First-principles data

Pd4Ag3Cu (space group C2/m, monoclinic), Cd(Pd), 1 in 16 | DFT-r2SCAN | unit cell dimension a 5.616 Å | cell parameter along the b axis 5.616 Å | length of lattice vector c 8.336 Å | mean dopant-site bond length (CN = 12) 2.821 Å | change in cell volume per atom 0.911 %
Ti5Sn3O (space group P63/mcm) | DFT-r2SCAN | unit cell dimension a 8.005 Å | length of lattice vector c 5.395 Å
Pb7S2Se2Te3 (space group P-1, triclinic) | DFT-r2SCAN | unit cell dimension a 4.423 Å | cell parameter along the b axis 9.973 Å | length of lattice vector c 10.83 Å
Y5Sb3 (space group P6_3/mcm, hexagonal) | DFT-r2SCAN | unit cell dimension a 8.979 Å | length of lattice vector c 6.338 Å; vs expt.: a = 8.889, c = 6.326 Å (powder X-ray diffraction)